La3Mn2NbO9 (P-3m1) by r²SCAN+U -> volumetric mass density 6.29 g/cm^3
V3O6H (Cm, no. 8) by r²SCAN+U+rVV10 -> energy advantage of parallel spin alignment over the best alternative arrangement 4 meV per magnetic atom
Fe6Na5Ge2As4 (Cm, no. 8) by r²SCAN -> maximum local magnetic moment 2.94 Bohr magnetons
U6Se5S7 (Amm2) by r²SCAN (remark: the magnetic order is undecided) -> maximum local magnetic moment 1.95 Bohr magnetons, μ_0M_s 0.35 T, unsigned degree of spin polarisation at EF 100 %
CrLi4Se2Br3 (P-3m1, no. 164) by r²SCAN+rVV10 -> volumetric mass density 4.15 g/cm^3, energy relative to competing phases 8 meV/atom, cohesive energy (E_coh) 3.49 eV per atom
Zr2RbN3 (I4/mmm, no. 139) by r²SCAN -> mean atomic volume 16 Å^3/atom
Fe2MnSm3O9 (P1, no. 1) by a test of r²SCAN's magnetic order (no splitting calculated) -> average altermagnetic splitting ⟨ΔE⟩ from HSE06 0.000 eV
NdAgS2 (P2_1/c, no. 14) by PBE -> E_form -1.3 eV per atom
SrGdMo2O6 (P21) by r²SCAN+U -> calculated minimum vertical gap between the valence and conduction bands 1.46 eV
Mn2CuKF6 (R32, no. 155) by HSE06 -> calculated energy band gap 3.2 eV
LiV4C4 (I4/m) by r²SCAN -> volumetric mass density 4.70 g/cm^3, cohesive energy (E_coh) 6.15 eV per atom, N(EF) 0.438 per eV per atom
titanium disilicide (I4/mmm, no. 139) by r²SCAN -> mean atomic volume 16 Å^3/atom; vs experimental value: TiSi2 (Fddd): volume = 14.14 Å³/atom (diffraction)
vanadium dioxide (Pbcn, no. 60) by r²SCAN -> E_form -2.6 eV per atom; vs experimental value: VO2 (alpha, monoclinic, P21/c): formation enthalpy = -717.6 kJ/mol (298 K)
Ga4Sr (I4/mmm, no. 139) by the RPA on formation and cohesion (on PBEsol's orbitals) -> ACFDT-RPA formation energy -0.44 eV per atom, cohesive energy E_coh from ACFDT-RPA 2.86 eV per atom
AlCaCsF6 (F-43m, no. 216) by r²SCAN -> mean atomic volume 16 Å^3/atom
MnO2 (Pa-3) by r²SCAN+U -> mean atomic volume 11 Å^3/atom; vs experimental value: MnO2 (P42/mnm): volume = 9.25 Å³/atom (diffraction)
ThV2Si2C (P4/mmm) by r²SCAN (remark: the magnetic order is undecided) -> maximum local magnetic moment 0.46 Bohr magnetons, μ_0M_s 0.00 T, unsigned degree of spin polarisation at EF 0.0 %, energy advantage of parallel spin alignment over the best alternative arrangement -1 meV per magnetic atom
MnCa4O5 (C2/m, no. 12) by r²SCAN+U -> E_form -3.0 eV per atom
zinc diarsenide (I4_122, no. 98) by r²SCAN -> magnetization M 0.0 μB per atom
BaMgSn2S6 (P1) by HSE06 -> calculated energy band gap 3.0 eV
LaFe2Sb2 (I4/mmm) by r²SCAN -> mean atomic volume 23 Å^3/atom
VNiN (P4/nmm, no. 129) by r²SCAN -> volumetric mass density 7.25 g/cm^3, energy relative to competing phases 202 meV/atom, cohesive energy (E_coh) 5.41 eV per atom, N(EF) 0.62 per eV per atom
LaO(O2) (Cmcm) by r²SCAN -> volumetric mass density 5.76 g/cm^3, energy relative to competing phases 60 meV/atom, cohesive energy (E_coh) 5.42 eV per atom
MgHAsO4 (P2/c) by HSE06 -> calculated energy band gap 5.3 eV